We ran HSE on ordered InP$_{0.25}$As$_{0.75}$ (P-43m) and found that its theoretical E$_{gap}$ is 0.43 eV.
When ordered Sn$_{0.5}$Ge$_{0.5}$Sb$_2$Te$_4$ (Cm) (under uniaxial strain of +1% in the [001] direction) is calculated with PBEsol0 (remark: doubtful: the step to a band edge, which was taken from another method's bands, may not hold here), the theoretical direct band gap is 1.206 eV.
When SiS2-type BeCl$_2$ (under uniaxial strain of +3% in the [001] direction) is calculated with r2SCAN+D3(BJ), the a is 5.162 Å, the cell length b is 9.557 Å, the c-axis lattice parameter is 5.357 Å, the density ρ is 2.008 g/cm^3, the average nearest-neighbor distance ⟨d$_{NN}$⟩ is 2.037 Å and the shortest bond length from Be to its first coordination sphere is 2.037 Å. Experimentally, BeCl2 (Ibam) has a = 5.285, b = 9.807, c = 5.227 Å (diffraction, on the paper's own axes). Experimentally, unstrained BeCl2 (orthorhombic, Ibam) has a density of 1.9 g/cm³ (298 K).
We ran GGA-PBEsol on V$_2$Nb$_3$Ta$_2$C$_7$ (R3m) and found that its theoretical E$_{gap}$ is 0.00 eV.
When TlO$_4$Cl (F-43m) ((110)-plane biaxial strain: +2.25%, cell clamped out of plane) is calculated with revPBE, the electron effective mass m* is 0.85 m_0.
We ran PET-OMat-S+D3(BJ) (machine-learned potential) on TiGeC$_2$ (P6$_3$mc) ((0001)-plane biaxial strain: +1.6%, cell clamped out of plane) and found that its lowest zone-centre optic mode frequency (negative when imaginary) is 79.31 cm-1.
We ran HSE06@PBE on Mg3Zn5O8 (Pm) (Pm order with 54% unlike pairs) and found that its theoretical E$_{gap}$ is 3.47 eV.
When YScSi$_2$O$_7$ (C2) (-0.5% biaxial strain parallel to (001)) is calculated with GGA-PBE, the maximum distance from Sc to its first-shell neighbors is 2.165 Å and the strain component in the direction normal to (001) is 0.521 %.
We ran GGA-PBE on YSc$_2$InN$_4$ (I-4m2) and found that its volume is 12.8 Å^3/atom.
We ran GGA-PBEsol on cubic BaTiO$_3$ (Pm-3m) (-3% biaxial strain parallel to (110)) and found that its theoretical direct band gap is 1.608 eV. As measured, unstrained BaTiO3 (Pm-3m) has a band gap of 3.41 eV (thermal gap from high-temperature equilibrium conductivity (above 600 C), conductivity minimum vs PO2).
When Ge$_3$Hf$_3$N$_8$ (P-6) is calculated with GGA-PBE, the electron effective mass m* is 0.33 m_0.
When ordered Rb$_{0.5}$Na$_{0.5}$HO (Pm) (under uniaxial strain of -2% in the [001] direction) is calculated with GW (G0W0 from PBE), the theoretical E$_{gap}$ is 5.26 eV.
When TiAlN$_2$ (P-4m2) is calculated with PET-MAD-S 1.6 (machine-learned potential), the enthalpy of formation is -1.46 eV atom⁻¹.
We ran GGA-PBE on PdNi$_3$GeSi$_3$ (Pm) (under uniaxial strain of -2% in the [010] direction) and found that its maximum distance from Si to its first-shell neighbors is 2.655 Å and its mean transverse strain ε$_{trans}$ is 0.891 %.
When HgZn$_5$Te$_6$ (Cm) is calculated with DFT-LDA, the volume is 28.3 Å^3/atom.
We ran GGA-PBE on MnPd$_2$Sb (P4/mmm) (non-spin-polarized) and found that its energy referenced to the solution from a ferromagnetic initial guess is 1227 meV per Mn atom.